Computed values

r²SCAN run on Cs5GeO3(NH)(NH2) in No. 1 finished: bulk modulus K = 20 GPa
r²SCAN+rVV10 run on HfNiAs2 in No. 131 finished: heat of formation = -0.55 eV atom⁻¹
r²SCAN run on TiGeSi in No. 63, (131) surface finished: WF = 4.45 eV
r²SCAN+rVV10 run on Ba5Ti4Ge(BO3)10 in No. 15 finished: average volume per atom = 11.8 A^3/atom
r²SCAN run on CaFeIn3O4 in No. 160 (remark: the magnetic order is undecided) finished: site magnetic moment (max.) = 3.73 Bohr magnetons, Js = 0.21 T, E(lowest non-FM order) − E(FM) = 0.0 meV per magnetic atom
r²SCAN run on Ni6GeSb in Fm-3m finished: heat of formation = -0.14 eV atom⁻¹
r²SCAN run on Hf4PtSi5 in Cm finished: crystallographic density Dx = 10.57 g/cm³, energy above the lowest-energy combination of other phases = 83 meV per atom, cohesive energy Ec = 6.23 eV atom⁻¹, DOS(EF) = 0.23 per eV per atom
r²SCAN+rVV10 run on GaSnSb in No. 186 finished: heat of formation = -0.09 eV atom⁻¹
r²SCAN+U run on Ta2MoO6 in No. 162 finished: site magnetic moment (max.) = 1.86 Bohr magnetons, Js = 0.00 T, E(lowest non-FM order) − E(FM) = -33 meV per magnetic atom
r²SCAN run on MnRhB in No. 62, (100) surface finished: WF = 3.66 eV
r²SCAN run on Mn4N3 in No. 123 finished: heat of formation = -0.58 eV atom⁻¹
HSE run on Fe2VO5 in No. 15 finished: mean altermagnetic spin-splitting energy calculated with the HSE06 hybrid functional = 0.245 eV
r²SCAN+rVV10 run on Th2N2Te in No. 139, (103) surface finished: γ_surf = 1.07 J/m²
r²SCAN+rVV10 run on RhInSb2 in No. 1 finished: heat of formation = -0.36 eV atom⁻¹
r²SCAN+rVV10 run on Cu4AlP2 in No. 8 finished: heat of formation = -0.22 eV atom⁻¹
r²SCAN+rVV10 run on Mg3TiSe5 in No. 11 finished: average volume per atom = 21.2 A^3/atom
r²SCAN+U run on Ba3Ni2O5 in No. 67 finished: crystallographic density Dx = 5.91 g/cm³, energy above the lowest-energy combination of other phases = 68 meV per atom
HSE run on BaCo2NbN3 in P21/c finished: heat of formation = -0.65 eV atom⁻¹
HSE run on BP in P63mc finished: computed minimum direct band gap = 3.78 eV [experiment: BP (F-43m): smallest direct gap 4.25 eV (film, photo- and electroreflectance)]
r²SCAN run on Cu2Ru2O5 in No. 1 finished: net magnetization = 0.05 μB/atom
r²SCAN run on MgNiTi4N6 in No. 11, (001) surface finished: γ_surf = 1.47 J/m²
r²SCAN run on RbB2F7 in No. 1 finished: crystallographic density Dx = 2.78 g/cm³, cohesive energy Ec = 5.07 eV atom⁻¹
r²SCAN run on La3Co2C3 in No. 189 finished: crystallographic density Dx = 7.07 g/cm³, energy above the lowest-energy combination of other phases = 199 meV per atom, cohesive energy Ec = 5.56 eV atom⁻¹, DOS(EF) = 0.53 per eV per atom
r²SCAN+U run on Ni2MoO5 in No. 2 finished: heat of formation = -1.51 eV atom⁻¹
r²SCAN run on Sc3Co3SnSi2 in No. 189 finished: crystallographic density Dx = 5.60 g/cm³, cohesive energy Ec = 4.88 eV atom⁻¹, DOS(EF) = 0.317 per eV per atom
r²SCAN+U run on SrFe2O4 in No. 4 finished: site magnetic moment (max.) = 3.68 Bohr magnetons, Js = 0.00 T, E(lowest non-FM order) − E(FM) = -286 meV per magnetic atom
r²SCAN+rVV10 run on AuSiNS in No. 4 finished: crystallographic density Dx = 7.33 g/cm³, energy above the lowest-energy combination of other phases = 172 meV per atom, cohesive energy Ec = 4.70 eV atom⁻¹
r²SCAN+rVV10 run on Sn3Se7 in C2/m finished: computed electronic band gap = 0.08 eV
r²SCAN+rVV10 run on Y2PtSe5 in P-1 finished: computed electronic band gap = 0.35 eV
r²SCAN run on YSc2Fe4Ni2Si6 in No. 139 finished: net magnetization = 0.67 μB/atom
r²SCAN+U fit to orders, Monte Carlo run on V3O5 in P2/c finished: Curie temperature TC by total-energy mapping = 146 K
r²SCAN run on Fe4NiPd3 in No. 139 finished: net magnetization = 1.76 μB/atom